First-principles data

BeCdSe2 (space group Cm), -0.75% biaxial strain in the (010) plane by r2SCAN (remark: without LO-TO splitting) -> highest Γ-point phonon frequency 503 1/cm
InGa3PSb3 (space group P3m1) by PBEsol (remark: without LO-TO splitting) -> highest Γ-point phonon frequency 332 1/cm
hexagonal AuAgNa2Te2 (space group P-6m2, no. 187) by N12 (remark: without LO-TO splitting) -> highest Γ-point phonon frequency 157 1/cm
Y6Zn3AlGa2 (space group Immm) by r2SCAN (remark: without LO-TO splitting) -> highest Γ-point phonon frequency 257 1/cm
trigonal Ga2Pd2ScBa (space group P-3m1, no. 164) by HSE06 (remark: without LO-TO splitting) -> highest Γ-point phonon frequency 222 1/cm
monoclinic Se2S (space group C2, no. 5) by HSE06+D3 (remark: without LO-TO splitting) -> highest Γ-point phonon frequency 373 1/cm
hexagonal CuScMg (space group P-62m, no. 189) by PBEsol (remark: without LO-TO splitting) -> highest Γ-point phonon frequency 307 1/cm
gallium antimonide-I, +4.5% [110]/[001] shear strain by vdW-DF-C09 (remark: without LO-TO splitting) -> highest Γ-point phonon frequency 226 1/cm; vs experiment: GaSb (F-43m): highest zone-centre phonon = 226 cm⁻¹ (by Raman scattering, on a bulk sample)
rhombohedral TaLaPb2O6 (space group R-3, no. 148) by PBEsol (remark: without LO-TO splitting) -> highest Γ-point phonon frequency 752 1/cm
monoclinic AgScS2 (space group C2, no. 5) by PBEsol (remark: without LO-TO splitting) -> highest Γ-point phonon frequency 317 1/cm
tetragonal ordered BeSn0.5Ge0.5As2 (space group I-4, no. 82), +2% (001) biaxial strain, out-of-plane dimension fixed by r2SCAN (remark: without LO-TO splitting) -> highest Γ-point phonon frequency 505 1/cm
tetragonal Co2KP2 (space group I4/mmm, no. 139) by r2SCAN (remark: without LO-TO splitting) -> highest Γ-point phonon frequency 400 1/cm
trigonal RhCaO6Br (space group P312, no. 149) by AM05 (remark: without LO-TO splitting) -> highest Γ-point phonon frequency 682 1/cm
rhombohedral ordered ZnS0.4Se0.6 (space group R-3m, no. 166) by r2SCAN (remark: without LO-TO splitting) -> highest Γ-point phonon frequency 280 1/cm
rhombohedral YKS2 (space group R-3m, no. 166), under biaxial strain of +2% in the (11-20) plane by r2SCAN+D3(BJ)-ATM (remark: without LO-TO splitting) -> highest Γ-point phonon frequency 272 1/cm
InAl5As6 (space group C222) by r2SCAN (remark: without LO-TO splitting) -> highest Γ-point phonon frequency 386 1/cm
hexagonal In2CuAuO4 (space group P-6m2, no. 187), pressurized to 4 GPa by PBEsol+D3(BJ) (remark: without LO-TO splitting) -> highest Γ-point phonon frequency 732 1/cm
orthorhombic Pd2Ta (space group Immm, no. 71), -2.25% uniaxial strain parallel to [001] by HSE06 (remark: without LO-TO splitting) -> highest Γ-point phonon frequency 220 1/cm
PdCu4 (space group I4/m), +0.75% uniaxial strain along [001] by MEAM (force field) (remark: without LO-TO splitting) -> highest Γ-point phonon frequency 210 1/cm
BaIn4GeSi2 (space group P4/mmm) by PET-OMat-S (machine-learned potential) (remark: doubtful: it relaxed to a cell whose proportions differ from the given one's by over 8%; without LO-TO splitting) -> highest Γ-point phonon frequency 293 1/cm
orthorhombic cadmium selenate (space group Pmn21, no. 31) by PBEsol (remark: without LO-TO splitting) -> highest Γ-point phonon frequency 864 1/cm
Cu2ZnSiS4 (space group Pc) by PBEsol (remark: without LO-TO splitting) -> highest Γ-point phonon frequency 504 1/cm
Ag2PbBr4 (space group C2/m) by GFN1-xTB (tight binding) (remark: doubtful: it relaxed to a cell whose proportions differ from the given one's by over 8%; without LO-TO splitting) -> highest Γ-point phonon frequency 177 1/cm
hexagonal perovskite Ta4Ba5O15, under biaxial strain of +3% in the (0001) plane by PBEsol (remark: without LO-TO splitting) -> highest Γ-point phonon frequency 825 1/cm
tetragonal IrNb7 (space group I4/mmm, no. 139) by PBEsol (remark: without LO-TO splitting) -> highest Γ-point phonon frequency 248 1/cm
orthorhombic ordered In0.5Al0.5As0.5P0.5 (space group Pmmn, no. 59) by PBEsol (remark: without LO-TO splitting) -> highest Γ-point phonon frequency 300 1/cm
cubic PdMoTa2 (space group Fm-3m, no. 225) by PBEsol (remark: without LO-TO splitting) -> highest Γ-point phonon frequency 213 1/cm
orthorhombic Ta2CSi (space group Pmc21, no. 26) by PET-MAD-S 1.6 (machine-learned potential) (remark: without LO-TO splitting) -> highest Γ-point phonon frequency 620 1/cm
TaWMo2N4 (space group P-3m1) by SevenNet-0 (machine-learned potential) (remark: without LO-TO splitting) -> highest Γ-point phonon frequency 669 1/cm
hcp titanium, under biaxial strain of +2.4% in the (10-10) plane by PET-MAD-S 1.6 (machine-learned potential) (remark: without LO-TO splitting) -> highest Γ-point phonon frequency 154 1/cm
tetragonal ZnYBa (space group P4/mmm, no. 123) by PET-MAD-S 1.6 (machine-learned potential) (remark: without LO-TO splitting) -> highest Γ-point phonon frequency 142 1/cm
tetragonal NiLuSiN (space group P4/nmm, no. 129) by PET-OMAD-S (machine-learned potential) (remark: without LO-TO splitting) -> highest Γ-point phonon frequency 835 1/cm